First-principles data

formula, symmetry, case, functional, remark, result, measured
ordered Hf0.5Zr0.5NbO4, Pm, +1.5% uniaxial strain along [001], GGA-PBE, doubtful, density of states within about 0.4 eV of the Fermi level 0.419 states/eV per atom, -
vaesite (NiS2), -, -, GGA-PBEsol, -, density of states within about 0.4 eV of the Fermi level 0.729 states/eV per atom, -
TiCo6Si6, P6/mmm, -, GGA-PBE, -, density of states within about 0.4 eV of the Fermi level 0.636 states/eV per atom; largest spin moment on one atom 0.000 μB, -
ordered Ba1.5Sr1.5MnN3, P-6, +1.5% biaxial strain in the (0001) plane, GGA-PBEsol, -, "density of states within about 0.4 eV of the Fermi level 0.453 states/eV per atom; spin polarisation near the Fermi level 54.81 %; largest spin moment on one atom 1.068 μB; energy relative to the unstrained cell 1.226 meV/atom; mean in-plane stress, positive in tension 0.678 GPa", -
Ni8CoFe3, P2/m, +0.75% uniaxial strain along [001], GGA-PBE, -, "density of states within about 0.4 eV of the Fermi level 0.818 states/eV per atom; spin polarisation near the Fermi level -56.17 %; largest spin moment on one atom 2.898 μB; energy relative to the unstrained cell 0.390 meV/atom; uniaxial stress, positive in tension 1.519 GPa", -
CuAu-type PtNi, -, spins alternating (100) planes, GGA-PBEsol, -, density of states within about 0.4 eV of the Fermi level 1.724 states/eV per atom; largest spin moment on one atom 0.000 μB; energy relative to the ferromagnetic start 17.88 meV per Ni atom, "Ni0.5Pt0.5 (alloy, Fm-3m): ordered moment = 0.28 μB (for Ni, magnetic diffuse neutron scattering)"
LuLaRu6Si4, P6/mmm, at 3 GPa, r²SCAN, -, density of states within about 0.4 eV of the Fermi level 0.760 states/eV per atom, -
NiPdRu2Si8, P2/m, -, LDA, -, density of states within about 0.4 eV of the Fermi level 0.358 states/eV per atom, -